Simulation summary

| Crystal | Space group | Case | Functional | Result | lab value |
|---|---|---|---|---|---|
| NbZrC<sub>2</sub> | R-3m | W at the Nb position (W<sub>Nb</sub>), 1 in 7 | r²SCAN | length of lattice vector a 3.233 angstrom; length of lattice vector c 15.90 angstrom; average of the 6 shortest interatomic distances from the doping site 2.224 angstrom; ΔV<sub>atom</sub>/V<sub>atom</sub> -0.735 % | - |
| SnCaLa<sub>2</sub>O<sub>6</sub> | R-3 | - | PBE | length of lattice vector a 6.011 angstrom; length of lattice vector c 14.38 angstrom | - |
| Sn<sub>2</sub>CuAu | P-3m1 | - | PBEsol | length of lattice vector a 4.231 angstrom; length of lattice vector c 5.233 angstrom; volumetric mass density 10.19 g/cm³; ⟨d<sub>NN</sub>⟩ 2.668 angstrom; shortest interatomic distance 2.617 angstrom | a = 4.26, c = 5.269 Å (single crystal, X-ray diffraction) |
| AsTaO<sub>4</sub> | Pnna | - | PBE | length of lattice vector a 5.517 angstrom; b 11.85 angstrom; length of lattice vector c 5.065 angstrom; volumetric mass density 6.418 g/cm³; ⟨d<sub>NN</sub>⟩ 1.868 angstrom; average distance d<sub>avg</sub> from As to the 2 nearest atoms 1.841 angstrom | - |
| IrRuBr<sub>6</sub> | P-31m | S at the Br position (S<sub>Br</sub>), 1 in 18 | PBE+D3(BJ) | length of lattice vector a 6.422 angstrom; length of lattice vector c 5.897 angstrom; average of the 2 shortest interatomic distances from the doping site 2.233 angstrom; ΔV<sub>atom</sub>/V<sub>atom</sub> -0.914 % | - |
| ReW<sub>2</sub>O<sub>9</sub> | Cmmm | - | PBEsol | length of lattice vector a 7.404 angstrom; b 12.72 angstrom; length of lattice vector c 3.789 angstrom | - |
| Mo<sub>3</sub>WSe<sub>3</sub>Te<sub>5</sub> | Pm | - | PBE+D3(BJ) | length of lattice vector a 6.085 angstrom; b 3.392 angstrom; length of lattice vector c 13.18 angstrom | - |
| HgCd<sub>2</sub>S<sub>3</sub> | P3m1 | In at the Hg position (In<sub>Hg</sub>), 1 in 4 | PBE | length of lattice vector a 4.221 angstrom; length of lattice vector c 10.32 angstrom; average of the 4 shortest interatomic distances from the doping site 2.537 angstrom; ΔV<sub>atom</sub>/V<sub>atom</sub> 1.050 % | - |